First-principles data

r2SCAN predicts that AlGa2In4P7 (#160) (ε_[1-100] = +0.5%, uniaxial) has a volume of 23.4 Å³ per atom. LDA gives Al3NiPt2 (#115) a calculated band gap of 0.00 eV. HSE06 predicts that MnRb2CsO4 (#121) (P = 1.5 GPa) has a change in volume of -4.247 %. MS2 predicts that Pd3Al (Fm-3m) has a volume of 14.4 Å³ per atom. PBEsol predicts that Cu2NiFe (#119) has a net magnetic moment of 0.85 μB per atom. TM gives ZrP12 (#225) a volume of 18.3 Å³ per atom. PBEsol predicts that AuV (#123) (remark: without LO-TO splitting) has a highest zone-center phonon frequency of 236 cm⁻¹. r²SCAN0 gives Mo2CuZnO8 (#2) a calculated band gap of 4.27 eV. PBEsol predicts that GdCsTe2 (#194) has a net magnetic moment of 1.75 μB per atom. PBEsol gives diindium trisulfide (#8) a volume of 28.1 Å³ per atom. Measurements on In2S3 (R-3c) find a volume of 21.83 Å³/atom (diffraction). HSE06+D3(BJ) gives C3H9In (P42/n) (at 1.5 GPa) a calculated band gap of 5.21 eV. GAM predicts that bismuth diselenide (#2) (P = 2 GPa) has a mean electron effective mass of 0.12 electron masses. LDA gives InCuAg (#187) a density of states within about 0.4 eV of the Fermi level of 0.247 states/eV per atom. LDA predicts that Pb5S2SeTe2 (I4mm) (at 2 GPa) has a mean electron effective mass of 1.13 electron masses. r2SCAN gives Ni3Ir8 (#12) a lattice constant a of 8.449 Å, a lattice constant b of 3.738 Å, a lattice constant c of 9.622 Å, a density of 19.36 g/cm³, a mean distance to the nearest neighbour of 2.641 Å and a β of the conventional cell of 104.6 °. HSE06 gives Pb4Au4YLa3 (#12) a calculated band gap of 0.00 eV.